Simulation summary

At the HSE06@PBE level, AlN (-1.5% equibiaxial strain in (0001)) shows a calculated energy gap of 5.72 eV. In experiments on unstrained AlN (2H, P63mc), the band gap is 6.2 eV (direct). According to SevenNet-0+D3(BJ) (machine-learned potential), In2GeSiO7 [Cm, #8] has a min. optical phonon freq. at Γ (imag. as negative) of 95.00 cm-1. At the PBEsol level, Hf3Si3N8 [C2, #5] shows an average volume per atom of 11.5 Å^3/atom. At the PBE level, C5Si7 [Cm, #8] shows a ΔH_f of 0.48 eV per atom. According to optB88-vdW, LaLuAl2O6 [R3, #146] (+0.5% equibiaxial strain in (0001)) (remark: doubtful) has an effective mass of electrons of 1.46 mₑ. At the PBE+D3(BJ) level, CdSCl [P21/m] shows a ρ_calc of 4.464 g/cm³, a mean nearest-neighbour distance of 2.520 angstrom, an a-axis lattice constant of 4.060 angstrom, a b-axis length of 4.723 angstrom, a c of 7.086 angstrom and a mean distance d_avg of the 2 nearest atoms from the Cd site of 2.569 angstrom. At the PBE+D3(BJ) level, AlCl3 [C2/m, #12] ((001) biaxial strain, ε_∥ = +2.4%, ε_⊥ = 0) (remark: without LO-TO splitting) shows a highest optical phonon frequency at Γ of 426 cm-1. At the PBEsol level, cubic SrRuO3 (remark: not the ground state) shows a density of electronic states g(E) within roughly 0.2 eV on either side of the Fermi level of 0.598 states/eV per atom and a spin polarization near the Fermi level of 9.89 %. At the PET-OMat-S+D3(BJ) (machine-learned potential) level, SrGaGeH [P3m1, #156] (+1% equibiaxial strain in (10-10)) (remark: without LO-TO splitting) shows a highest optical phonon frequency at Γ of 1142 cm-1. At the PBE level, MgCdZnO3 [P3m1, #156] (+1.5% [1-100] uniaxial strain, lateral dimensions fixed) shows an effective mass of electrons of 0.19 mₑ. According to PBE, ordered Cs0.5Rb0.5Br4 [Pc, #7] has a ΔH_f of -0.91 eV per atom. At the PBE level, L10 NiFe (under 6 GPa pressure) shows an average volume per atom of 11.0 Å^3/atom. Experimentally, NiFe (P4/mmm) at ambient pressure has a volume of 11.49 Å³/atom (diffraction). According to PBEsol, purple plague (AuAl2) [Fm-3m] (-0.5% uniaxial strain along [111]) has an average volume per atom of 18.0 Å^3/atom. Experimentally, unstrained AuAl2 (Fm-3m) has a volume of 18.00 Å³/atom (diffraction). According to PW91, ordered Ge0.5Si0.5N [R3m, #160] (+2% equibiaxial strain in (0001)) has a calculated direct band gap of 2.205 eV. According to r²SCAN, skutterudite IrSb3 (-2.4% [111] uniaxial strain, lateral dimensions fixed) has a min. optical phonon freq. at Γ (imag. as negative) of 85.07 cm-1. At the PBE level, TaSiC2 [P63mc] shows a density of electronic states g(E) within roughly 0.2 eV on either side of the Fermi level of 0.335 states/eV per atom.